Calculated properties

According to PBE+D3(BJ), hexagonal GaS (No. 194) (starting model isostructural with NiAs) has a density of states within about 0.2 eV of the Fermi level of 0.300 states/eV per atom, a mean Fermi velocity of 7.489 10⁵ m/s and an energy relative to the P63/mmc structure of 243.3 meV/atom.

At the DFT (PBE) level, spinel Ge3N4 shows a volume of 10 Å³/atom.

At the PW91 level, orthorhombic Ni2CoMn (No. 47) (+0.5% [001] uniaxial strain) shows a density of states within about 0.4 eV of the Fermi level of 1.188 states/eV per atom and a largest spin moment on one atom of 2.886 μB.

According to DFT (PBEsol), rhombohedral ordered GeTe0.25Se0.75 (No. 160) (+3.6% [0001] uniaxial strain) (remark: doubtful: the gap is so narrow that the bands may be crossed or inverted) has a calculated band gap of 0.1 eV.

According to RPBE+SOC, BaCdSn2 (Amm2) (remark: doubtful) has a mean Fermi velocity of 5.986 10⁵ m/s.

According to PBE+U, rhombohedral VTl5F8 (No. 166) has a formation energy of -2.4 eV/atom.

At the GFN1-xTB (tight binding) level, Ge2Si (Pmn21) shows a volume of 24 Å³/atom.

According to DFT (PBE), Ruddlesden-Popper TiSr2O4 has a density of 4.881 g/cm³, a mean distance to the nearest neighbour of 2.126 Å, a lattice constant a of 3.926 Å, a lattice constant c of 12.68 Å and a mean distance from the Ti site to its 6 nearest neighbours of 1.977 Å. When TiSr2O4 (I4/mmm) is measured, the density is 4.7 g/cm³ and a = 3.884, c = 12.6 Å (K2MgF4 type).

At the r2SCAN meta-GGA level, NaNbN2 (R-3m) (+3% biaxial strain in the (0001) plane, other dimensions held) shows a mean electron effective mass of 0.75 m_e.

At the RPBE level, stishovite (SiO2) (No. 136) shows a calculated band gap of 5.3 eV. Measurements on SiO2 (P42/mnm) find an optical gap of 8.75 eV (single crystal, 290 K, optical absorption threshold).

At the DFT-LDA level, Ga4C (P-43m) shows a formation energy of 0.5 eV/atom.

According to DFT (PBE), orthorhombic NbMnLi2O4 (No. 74) ((010) in-plane biaxial strain of +0.75%) has a density of states within about 0.4 eV of the Fermi level of 0.198 states/eV per atom, a spin polarisation near the Fermi level of -36.18 %, a largest spin moment on one atom of 3.966 μB, an energy relative to the unstrained cell of 0.650 meV/atom and a mean in-plane stress, positive in tension of 1.415 GPa.